Formula; Symmetry; System; lab value; Theory; Remark; Result
SrMnSn; #129; 2 GPa; -; GAM; -; max. atomic spin moment ms 4.100 Bohr magnetons
MnReIr8; #83; uud spin arrangement; -; PBEsol; -; "max. atomic spin moment ms 2.417 Bohr magnetons; DOS within ~0.4 eV of EF 0.888 states/eV per atom; spin polarisation near the Fermi level 0.63 %"
Mg4NiO5; #12; ↑↑ spin arrangement; -; TASK; -; max. atomic spin moment ms 1.655 Bohr magnetons
CsRb2MnO4; #121; 1.5 GPa; -; r2SCAN; -; max. atomic spin moment ms 1.557 Bohr magnetons
OsS2Br12; #12; -; -; r²SCAN+rVV10; -; max. atomic spin moment ms 1.492 Bohr magnetons
Sr2IrO4; P4/mmm; -; Sr2IrO4 (tetragonal layered perovskite, I41/acd): ordered moment = 0.36 μB (single crystal, for Ir, single-crystal neutron scattering); HLE16; -; max. atomic spin moment ms 1.629 Bohr magnetons
NaHoO2; R-3m; -; -; r²SCAN0; -; max. atomic spin moment ms 3.937 Bohr magnetons
C4H12Br4FeP; F-43m; at 1 GPa; -; r2SCAN; -; max. atomic spin moment ms 3.825 Bohr magnetons
erbium(III) phosphate; #141; -; -; r²SCAN+SOC; -; "max. atomic spin moment ms 2.850 Bohr magnetons; magnitude of the largest atomic orbital magnetic moment 2.934 Bohr magnetons"
Hf4Fe4Cu2Rh2AlIn3; Fmm2; +1% biaxial strain in the (001) plane; -; vdW-DF2; doubtful; max. atomic spin moment ms 0.987 Bohr magnetons
Cs2FeBrF6; #139; -; -; TASK; -; max. atomic spin moment ms 4.294 Bohr magnetons
Cs2RuCl5Br; I4mm; -0.75% uniaxial strain along [100]; -; HSE06; -; max. atomic spin moment ms 1.655 Bohr magnetons
Cu2NiO2; C2/c; spins up-up-down-down; -; LDA+U; -; "max. atomic spin moment ms 1.517 Bohr magnetons; energy relative to the FM-initialized state 2.781 meV per Ni atom"
HoBi2O4Cl; #123; -; -; LDA+U; -; max. atomic spin moment ms 3.928 Bohr magnetons
VMoF6; #148; -; -; WC; -; max. atomic spin moment ms 2.269 Bohr magnetons
Sr2UCu2S5; #12; +3% axial strain in the [001] direction; -; MVS; -; max. atomic spin moment ms 2.143 Bohr magnetons
CdCrRh4Ga2; #123; -; -; LDA; -; max. atomic spin moment ms 2.461 Bohr magnetons
Pb4Fe3O8Cl; #123; -; ordered moment = 3.94 μB (for Fe, at 10 K, by neutron diffraction, on a powder); HSE06; -; max. atomic spin moment ms 4.279 Bohr magnetons
Pu2O2S; P-3m1; +0.8% uniaxial strain along [0001]; -; r2SCAN; -; "max. atomic spin moment ms 4.950 Bohr magnetons; E(ε) − E(0) 0.444 meV per atom; axial stress under uniaxial loading (tensile positive) 1.149 GPa"
ScMnAsO; #129; up-up-down-down spin configuration; -; PBEsol; -; "max. atomic spin moment ms 2.090 Bohr magnetons; DOS within ~0.4 eV of EF 0.474 states/eV per atom"
Ti3Se4; #12; -; -; HSE06; doubtful; max. atomic spin moment ms 0.874 Bohr magnetons
manganic fluoride; #15; ↑↑ spin arrangement; MnF3 (monoclinic, C2/c): ordered moment = 4 μB (for Mn, 4.2 K); HSE06; -; max. atomic spin moment ms 3.911 Bohr magnetons
Mo2TiS6; #162; lattice fixed to that of Hf2TiS6; -; HSE06; -; max. atomic spin moment ms 0.374 Bohr magnetons
Ca3Ir2O6; #167; lattice fixed to that of Ca3Co2O6; -; r2SCAN; -; max. atomic spin moment ms 0.000 Bohr magnetons